[PET-OMAD-S (machine-learned potential)] tantalum phosphide (TaP) (I4_1md, no. 109) (remark: without LO-TO splitting): ω_max(Γ) = 395 cm⁻¹; vs expt.: highest zone-centre phonon = 411 cm⁻¹ (single crystal, Raman at room temperature)